Computed values

DFT (PBE) gives NaLaZr2O6 in Imm2, no. 44 ([010], [001] shear strain component = +1.8%) an energy relative to the unstrained structure of 0.918 meV per atom and a shear stress component of 1.177 GPa.
DFT-LDA gives CsPbBr2Cl in P4/mmm a lowest optical-branch frequency at the BZ center (negative for an imaginary mode) of -46.31 cm-1.
PBE+U gives dolomite-type CaCoC2O6 a cell volume per atom of 11.1 Å³/atom.
DFT (PBEsol) gives In6GaAlN8 in P3m1, no. 156 ([0001] axis strained uniaxially by -3%) a me* of 0.06 m0.
DFT (PBEsol) predicts that Pb2FeNbO6 in P4/mmm, no. 123 ((001) in-plane biaxial strain of -0.8%) (remark: doubtful) has an energy relative to the unstrained structure of 1.552 meV per atom and an average in-plane stress (tensile positive) of -2.348 GPa.
DFT (PBEsol) predicts that W4CoNi in R-3m, no. 166 (3 GPa) has a net magnetization of 0.15 μB/atom.
DFT (PBE) gives BN in P-6m2 (remark: doubtful: it includes the strain energy of another functional's geometry) an energy relative to the R3m phase of 0.01 meV per atom.
PBE+U predicts that SrMn2Sb2O7 in R32, no. 155 has an E_f of -2.01 eV atom⁻¹.
DFT-LDA gives BaCaHfTiO6 in I-4, no. 82 ((001) in-plane biaxial strain of -3%) a cell volume per atom of 11.9 Å³/atom.
DFT (PBEsol) gives CuPt-ordered In2PAs in R3m a cell volume per atom of 26.8 Å³/atom.
PET-MAD-S 1.6 (machine-learned potential) gives GeBi2Se2Te2 in I-4m2, no. 119 (remark: without LO-TO splitting) a top zone-centre optical mode of 141 cm-1.
Experimentally, C (Fd-3m) has a bulk modulus of 446 GPa (diamond). DFT (PBEsol) predicts that diamond (carbon) has a compression modulus of 449 GPa.
PET-OMat-S (machine-learned potential) gives AlGa3O6 in R3 (-1.5% biaxial strain in the (0001) plane) a cell volume per atom of 9.6 Å³/atom.
rev-vdW-DF2 predicts that Ta2Mo2SeTe7 in P3m1 has a cell volume per atom of 25.5 Å³/atom.
DFT (PBEsol) predicts that In2AlSb3 in Imm2, no. 44 has a cell volume per atom of 32.6 Å³/atom.
PBE+D3(BJ) predicts that ScNbSe4 in P-6m2, no. 187 ((0001) in-plane biaxial strain of -1.2%) has a cell parameter a of 3.414 angstrom, a unit-cell parameter c of 12.95 angstrom, a density ρ of 5.766 g cm⁻³, a nearest-neighbor distance averaged over all atoms of 2.637 angstrom, a shortest Sc–X distance (X in the first shell) of 2.681 angstrom and a d_max from Sc to its first coordination shell of 2.681 angstrom.
DFT (PBE) gives FeCo2Si6 in P-3m1 (+2% uniaxial strain along [0001]) a computed bandgap energy of 0.00 eV.
RPBE gives Ca3CTe in Pm-3m, no. 221 ([001] axis strained uniaxially by -2.25%) a cell volume per atom of 25.9 Å³/atom.
PET-MAD-S 1.6 (machine-learned potential) predicts that RbCu4Te3 in P4/mmm, no. 123 has a cell volume per atom of 23.9 Å³/atom.
Experiment gives CO2 (Pa-3) at ambient pressure a volume of 14.82 Å³/atom (150 K, diffraction). r²SCAN+D3(BJ)-ATM predicts that carbon dioxide in P6_222, no. 180 (9 GPa) has a cell volume per atom of 7.7 Å³/atom.
PBE+D3 predicts that In2Al3AsSb4 in Imm2 (on the lattice of Ga2Al3AsSb4) has a hole effective mass (harmonic mean over directions) of 0.144 m0.
r2SCAN meta-GGA predicts that RbSn2P3O12 in R-3 (-0.8% uniaxial strain along [0001]) has a mean transverse normal strain of 0.314 %.
PBE0@PBE predicts that HgZn3Se2Te2 in Pmm2, no. 25 ([100] axis strained uniaxially by +0.5%) has a computed direct band gap of 1.929 eV.
PBE+D3 predicts that In2GaAl3N6 in Cm, no. 8 (remark: doubtful: it includes the strain energy of another functional's geometry) has an E_f of -0.87 eV atom⁻¹.